First-principles data

## TiMoSeTe3 [P3m1], under uniaxial strain of -3% in the [11-20] direction
rev-vdW-DF2 results
remark: doubtful
density of states within about 0.2 eV of the Fermi level: 0.329 states/eV per atom

## MnRuO3 [R3c], -1% equibiaxial strain in (0001)
DFT (PBE) results
density of states within about 0.2 eV of the Fermi level: 0.394 states/eV per atom
spin polarisation near the Fermi level: 94.75 %
largest spin moment on one atom: 2.947 μB
energy relative to the unstrained cell: 1.057 meV/atom
mean in-plane stress, positive in tension: -1.689 GPa

## HfTi4Nb2N7 [R3m]
MACE-MPA-0 (machine-learned potential) results
shear modulus (Hill average): 134.8 GPa
Young's modulus (Hill average): 346.8 GPa
elastic constant C11: 446.4 GPa
elastic constant C12: 160.5 GPa
elastic constant C13: 206.7 GPa
elastic constant C33: 393.8 GPa

## Cd4S3Te [R-3m]
r2SCAN+rVV10 results
calculated band gap: 0.00 eV

## WMoSe4 [P-6m2]
B3LYP results
calculated smallest direct gap: 2.233 eV
observed: WMoSe4 (alloy, P63/mmc): smallest direct gap 1.56 eV (optical absorption at room temperature)

## Sr2HfMnO6 [P4/mmm]
CHGNet 0.3.0 (machine-learned potential) results
remark: not the ground state; without LO-TO splitting
highest zone-center phonon frequency: 646 cm-1

## ScNbO4 (scandium niobate) [P-4m2]
DFT (PBE) results
hole mass (harmonic mean over directions): 1.295 m_e

## CaTbMn2O6 [Pmn21]
PBE+U results
volume: 11.2 Å³/atom

## WMoO6 [P4mm]
DFT (PBEsol) results
remark: doubtful
lowest optical phonon at the zone centre (negative if imaginary): -410.2 cm⁻¹

## PdPbBi [I4mm], +0.5% equibiaxial strain in (001)
LDA (VWN) results
density of states at the Fermi level: 0.427 states/eV per atom
mean Fermi velocity: 8.573 10⁵ m/s

## RuCo3Ge2Si2 [Cm]
MACE-MPA-0 (machine-learned potential) results
shear modulus (Hill average): 72.03 GPa
Young's modulus (Hill average): 190.5 GPa
Poisson's ratio (Hill average): 0.322
longitudinal speed of sound in a polycrystal: 6.045 km/s
transverse speed of sound in a polycrystal: 3.095 km/s
elastic Debye temperature: 436.4 K

## Ba2Mn2Bi2O [P6_3/mmc]
HSEsol results
remark: not the ground state
largest spin moment on one atom: 3.840 μB

## GaAlN2 [R-3m], keeping the ScAlN2 lattice
DFT (r2SCAN) results
lowest optical phonon at the zone centre (negative if imaginary): 109.6 cm⁻¹

## Ta2O5 [Cmmm], -0.5% biaxial strain in the (010) plane
PET-MAD-S 1.6 (machine-learned potential) results
energy relative to the unstrained cell: 1.089 meV/atom
mean in-plane stress, positive in tension: -2.553 GPa

## Zr9Mo4Ni [P6_3/mmc]
DFT (PBE) results
formation energy: -0.14 eV/atom

## KSr2AsI2 [P-6m2], keeping the RbSr2AsI2 lattice
DFT (PBEsol) results
remark: doubtful
mean electronic relative permittivity: 5.206
long-wavelength refractive index (mean over directions): 2.282